Computed values

When 9R-barium ruthenate in R-3m (uniaxial strain ∥ [0001]: -0.8%) is calculated with SOGGA11, the volume is 14.3 Å³ per atom. As measured, unstrained BaRuO3 (R-3m) has a volume of 13.78 Å³/atom (diffraction).
We ran rigid-ion Morse (force field) on Sr3CaO4 in Pm-3m (uniaxial strain ∥ [001]: +0.5%) and found that its volume is 16.3 Å³ per atom.
When TlAsTe2 in R3m is calculated with r2SCAN+SOC, the volume is 31.3 Å³ per atom.
We ran DFT (PBEsol) on Be2Hg4TeSe5 in Cm and found that its volume is 24.9 Å³ per atom.